As measured, Mg2CaN2 (P-3m1) has a band gap of 3.2 eV (trigonal P-3m1, powder, 300 K, diffuse reflectance).
Task: estimate the HSE06 result for trigonal Mg2CaN2 (P-3m1, No. 164).
Answer: calculated bandgap energy 3.28 eV